DFT results

ordered InP₀.₅As₀.₂₅Sb₀.₂₅ [Pmm2], Bi_P center (site 3 of 3), 1/8 substitution by HISS → computed largest spacing between adjacent energy levels near the Fermi level 0.508 eV, computed HOMO-LUMO energy gap ΔEHL 0.508 eV
ordered Zn₂Sn₀.₅Ge₀.₅O₄ [C2/m], neutral Sn_Zn center (6-fold site), simulation box of 28 atoms by optB88-vdW → computed largest spacing between adjacent energy levels near the Fermi level 0.421 eV, computed HOMO-LUMO energy gap ΔEHL 0.346 eV
CsClF₂ [R-3m], neutral V_Cl center, simulation box of 32 atoms by r²SCAN+D4 → computed largest spacing between adjacent energy levels near the Fermi level 4.200 eV, computed HOMO-LUMO energy gap ΔEHL 0.000 eV
BaSrCl4 [R-3m] by PBEsol+D3(BJ) → computed largest spacing between adjacent energy levels near the Fermi level 5.309 eV, computed HOMO-LUMO energy gap ΔEHL 5.309 eV
chromium sulfide chloride [Pmmn] by sX-LDA → computed largest spacing between adjacent energy levels near the Fermi level 1.296 eV, computed HOMO-LUMO energy gap ΔEHL 1.296 eV, maximum spin magnetic moment on a single atom 3.418 Bohr magnetons
wurtzite-stannite Ag₂HgSnSe₄, Mo_Ag center, 1/8 substitution by TM → computed largest spacing between adjacent energy levels near the Fermi level 0.202 eV, computed HOMO-LUMO energy gap ΔEHL 0.202 eV
HgZn₅S₄Te₂ [R3] by r2SCAN meta-GGA → computed largest spacing between adjacent energy levels near the Fermi level 0.977 eV, computed HOMO-LUMO energy gap ΔEHL 0.977 eV
ZrSSe [Pnma] by vdW-DF3-opt2 → computed largest spacing between adjacent energy levels near the Fermi level 0.802 eV, computed HOMO-LUMO energy gap ΔEHL 0.802 eV [measured: ZrSSe (P-3m1): band gap 1.46 eV (single crystal, n-type, approximate)]
ordered Sc₀.₃₇₅Ga₀.₁₂₅Al₀.₅N [Cm], Sr_Sc center (site 1 of 3), 1/6 substitution by r²SCAN+D3(BJ)-ATM (remark: doubtful) → computed largest spacing between adjacent energy levels near the Fermi level 1.640 eV
Zn₂NBr [Pna2₁], P_N center, 1/8 substitution by HSE06 hybrid DFT → computed largest spacing between adjacent energy levels near the Fermi level 2.802 eV, computed HOMO-LUMO energy gap ΔEHL 2.802 eV [measured: undoped Zn2NBr (Pna21): band gap 3.28 eV]
Ga3AlPSb3 [Pmm2] by v2-sregTM → computed largest spacing between adjacent energy levels near the Fermi level 0.360 eV, computed HOMO-LUMO energy gap ΔEHL 0.360 eV
Dion–Jacobson CsBiNb₂O₇ by r2SCAN meta-GGA → computed largest spacing between adjacent energy levels near the Fermi level 3.046 eV, computed HOMO-LUMO energy gap ΔEHL 3.046 eV
MoSSe [P3m1] by HSE06+D3(BJ) → computed largest spacing between adjacent energy levels near the Fermi level 0.964 eV, computed HOMO-LUMO energy gap ΔEHL 0.964 eV [measured: MoSSe (Janus 1H monolayer, P3m1): optical gap 1.75 eV (monolayer, 77 K, photoluminescence)]
ordered Mg₀.₅Hg₀.₂₅Zn₀.₂₅Te [Pm], I_Te center (next to 1 Hg, 1 Mg and 2 Zn), 1/16 substitution by HSE06 hybrid DFT → computed largest spacing between adjacent energy levels near the Fermi level 1.409 eV, computed HOMO-LUMO energy gap ΔEHL 0.000 eV
hexagonal lithium peroxide, K_Li center (site 2 of 2), 1/16 substitution by GAM → computed largest spacing between adjacent energy levels near the Fermi level 2.066 eV, computed HOMO-LUMO energy gap ΔEHL 2.066 eV [measured: undoped LiO (P63/mmc): optical gap 3.0 eV (powder, 295 K, UV/Vis diffuse reflectance)]
Sr2InSbO6 [C2/m], N substituting for O (3-fold site), 1 in 18 by HSE06 hybrid DFT → computed largest spacing between adjacent energy levels near the Fermi level 2.384 eV, computed HOMO-LUMO energy gap ΔEHL 2.384 eV, total spin moment per cell 1 Bohr magnetons, maximum spin magnetic moment on a single atom 0.723 Bohr magnetons [measured: undoped Sr2InSbO6 (P21/c): band gap 4.2 eV (powder, diffuse reflectance)]